First-principles data

Fe2NiNO (I4mm) | PET-OMat-S (machine-learned potential) (remark: doubtful: it relaxed to a cell whose proportions differ from the given one's by over 8%) | volume 11 Å³ per atom
CaBaZr2O6 (Amm2) | SevenNet-0 (machine-learned potential) | volume 15 Å³ per atom
SnTiO$_{4}$ (I4$_{1}$/a, tetragonal) | rigid-ion Morse (force field) | volume 11 Å³ per atom
Al$_{5}$BO (C2, monoclinic) | MACE-MPA-0 (machine-learned potential) | volume 18 Å³ per atom
zinc-blende GaAs (F$\bar{4}$3m, cubic) | PBE | volume 24 Å³ per atom [experimental value: volume = 22.59 Å³/atom (diffraction)]
W$_{4}$S$_{3}$O$_{5}$ (Cm, monoclinic) | MACE-MPA-0+D3(BJ) (machine-learned potential) | volume 18 Å³ per atom
α-InCuSe$_{2}$ | PET-MAD-S 1.6 (machine-learned potential) | volume 25 Å³ per atom [experimental value: volume = 24.29 Å³/atom (diffraction)]
chalcopyrite CdSnAs2 (I-42d) | r2SCAN | volume 28 Å³ per atom
Ba$_{2}$SrF$_{6}$ (P$\bar{3}$m1, trigonal) | PBEsol | volume 18 Å³ per atom
ordered AlAs$_{0.25}$P$_{0.75}$ (P$\bar{4}$3m, cubic) | PBE | volume 22 Å³ per atom
NiPtGeSi (Pmc2$_{1}$, orthorhombic) | PBEsol | volume 14 Å³ per atom
ordered Ge$_{0.5}$Si$_{0.5}$O$_{2}$ (C222$_{1}$, orthorhombic) | PBEsol | volume 15 Å³ per atom
Ga$_{8}$Te$_{2}$SeS$_{5}$ (P3m1, trigonal) | PET-OMat-S+D3(BJ) (machine-learned potential) | volume 24 Å³ per atom
Pt2Mo-type VNi2 (Immm) | PBEsol | volume 11 Å³ per atom [experimental value: volume = 11.57 Å³/atom (diffraction)]
PdK$_{2}$As$_{2}$ (Cmcm, orthorhombic) | PBE | volume 29 Å³ per atom
Hg$_{2}$SnCdTe$_{4}$ (P4/mmm, tetragonal) | SevenNet-l3i5 (machine-learned potential) | volume 30 Å³ per atom
InGaSeS (P3m1) | PET-OMat-S+D3(BJ) (machine-learned potential) | volume 25 Å³ per atom
Be$_{4}$Si$_{3}$GeAs$_{4}$P$_{4}$ (Cm, monoclinic) | SevenNet-0 (machine-learned potential) | volume 18 Å³ per atom
CdYCsN$_{2}$ (P$\bar{4}$m2, tetragonal) | PBEsol | volume 24 Å³ per atom
Hg$_{2}$Rb (Imma, orthorhombic) | PBEsol | volume 33 Å³ per atom
MnNiAl (P63/mmc) | PBE | volume 13 Å³ per atom
ordered LuSe$_{0.5}$S$_{0.5}$ (P4/mmm, tetragonal) | PBE | volume 21 Å³ per atom
GaAl$_{3}$MgCdO$_{8}$ (R3m, rhombohedral) | LDA | volume 10 Å³ per atom
TaYO$_{4}$ (P2$_{1}$, monoclinic) | PBE | volume 12 Å³ per atom [experimental value: TaYO4 (P2/c): volume = 12.22 Å³/atom (diffraction)]